DFT results

DFT-PBEsol run on Pb₂FeTeO₆ (No. 225) finished: net magnetization = 0.42 Bohr magnetons per atom
GLLB-SC run on Li2TaNbO6 (R3), +1% biaxial strain in the (0001) plane finished: hole effective mass (harmonic mean over directions) = 2.702 m_0
HSE06@PBE run on Li₂PbO₃ (No. 36) finished: computed bandgap = 2.52 eV
PET-OMat-S (machine-learned potential) run on BaZrAl₆ (No. 123) finished: K0 = 60 GPa
DFT-PBEsol run on zircon-type CaCrO₄ (remark: without LO-TO splitting) finished: highest-frequency Γ mode without LO–TO splitting = 942 1/cm
DFT (LDA) run on ordered W₀.₅Mo₀.₅O₃ (No. 25) (remark: doubtful: it includes the strain energy of another functional's geometry) finished: enthalpy of formation = -2.38 eV per atom
PET-OMat-S (machine-learned potential) run on Ni₃Pd₃InSn (No. 25) finished: cell volume per atom = 16.1 Å^3/atom
r²SCAN+rVV10 run on cubic perovskite CaTiO₃ finished: K0 = 199 GPa [measured: CaTiO3 (perovskite, Pnma): bulk modulus = 177 GPa (adiabatic)]
DFT (LDA) run on MnBi (P63/mmc) finished: net magnetization = 1.54 Bohr magnetons per atom [measured: saturation moment per atom = 1.98 μB (NiAs type, annealed above 200 C)]
PET-OMAD-S (machine-learned potential) run on PbSiGe₂ (No. 160), -2% biaxial strain parallel to (112̄0) finished: cell volume per atom = 25.5 Å^3/atom
DFT-PBEsol run on NdInOS (No. 129), keeping the NdNaOS lattice finished: average nearest-neighbor distance = 2.600 angstrom, average of the 8 shortest interatomic distances from the In site = 2.924 angstrom
PBEsol+D3(BJ) run on ordered GaTe₀.₆S₀.₄ (No. 139) finished: computed bandgap = 0.00 eV
PET-OMat-S (machine-learned potential) run on LuTe₃, two-dimensional crystal (remark: without LO-TO splitting) finished: highest-frequency Γ mode without LO–TO splitting = 136 1/cm
DFT-r2SCAN run on Li₃SbO₄ (No. 139) finished: computed minimum vertical band gap = 2.871 eV
PET-OMat-S (machine-learned potential) run on Ti3VSi8 (Cm) finished: enthalpy of formation = -0.49 eV per atom
DFT-PBEsol run on Ni₃Cu₃InBi (No. 6), +1% biaxial strain parallel to (001) finished: density of electronic states g(E) within roughly 0.2 eV on either side of the Fermi level = 0.526 states/eV per atom, energy relative to the unstrained structure = 1.560 meV/atom, average in-plane stress (tensile positive) = 1.906 GPa
PET-OMat-S (machine-learned potential) run on ordered In₀.₂Al₀.₈Sb (No. 8) finished: cell volume per atom = 31.4 Å^3/atom
DFT-PBE run on TiSnSi₂O₈ (No. 47) finished: K0 = 213 GPa
MACE-MPA-0 (machine-learned potential) run on Zn2HgS2Se (Cm) finished: frequency of the lowest Γ-point optical mode (negative values denote imaginary frequencies) = 39.79 1/cm
rev-vdW-DF2 run on Mo₃SnS₈ (No. 44) finished: enthalpy of formation = -0.71 eV per atom
PBEsol+U run on rhodochrosite (MnCO3) (R-3c), spins alternating (0001) planes finished: net magnetization = 0.00 Bohr magnetons per atom
HSE06@PBE run on ordered In₀.₅Ga₀.₅N (No. 156) finished: computed minimum vertical band gap = 1.162 eV [measured: In0.5Ga0.5N (alloy, wurtzite, P63mc): band gap = 1.75 eV (film, 295 K, optical absorption)]
DFT-r2SCAN run on PbGeO₂ (No. 8) finished: hole effective mass (harmonic mean over directions) = 2.173 m_0
optB86b-vdW run on HfZrCN (No. 10) finished: cell volume per atom = 12.2 Å^3/atom